Simulation summary

[rev-vdW-DF2] Bi2In2S5O (space group P1): calculated band gap = 1.18 eV
[mTASK] BaCaOS (space group P6_3mc) (remark: doubtful): hole mass (harmonic mean over directions) = 4.283 m_e
[MACE-MPA-0 (machine-learned potential)] Ca2YAuO6 (space group Fm-3m): formation energy = -2.03 eV/atom
[DFT-HSE06] MnCo5Ni2 (space group I4/mmm) (remark: without LO-TO splitting): highest zone-center phonon = 315 cm-1
[HISS] ordered Al0.5Ga0.5Te (space group P4/mmm): volume = 24.6 Å³/atom
[DFT-r2SCAN] Rb2LaBiTe4 (space group P2/m): mean distance from the Rb site to its 6 nearest neighbours = 3.686 Å
[HSE03+SOC] PdCd (space group P4/mmm): volume = 17.1 Å³/atom [experimental value: volume 16.64 Å³/atom (diffraction)]
[r2SCAN+rVV10] Fe5MoGe2 (space group P-4m2): magnetic moment = 1.64 μB/atom
[DFT-HSE06] Mo3Cu (space group P2/m) (remark: without LO-TO splitting): highest zone-center phonon = 241 cm-1
[DFT (LDA)] Mo2MnVPt4 (space group Cmmm): density of states within about 0.2 eV of the Fermi level = 0.893 states/eV per atom, spin polarisation near the Fermi level = 9.97 %, largest spin moment on one atom = 2.695 μB
[vdW-DF-cx] Co4Ti3Al (space group Im-3m), on the lattice of Co4Ti3Fe: magnetic moment = 0.22 μB/atom
[DFT-r2SCAN] ZnSc2ZrN4 (space group I-4): calculated smallest direct gap = 3.141 eV